Simulation summary

We ran PET-OMat-S (machine-learned potential) on LiSe [No. 194] and found that its formation energy is -0.90 eV/atom.

When α-silicon nitride is calculated with SevenNet-0 (machine-learned potential), the formation energy is -1.15 eV/atom. When Si3N4 (P31c) is measured, the formation enthalpy is -828.7 kJ/mol (powder, 298.15 K, fluorine combustion calorimetry).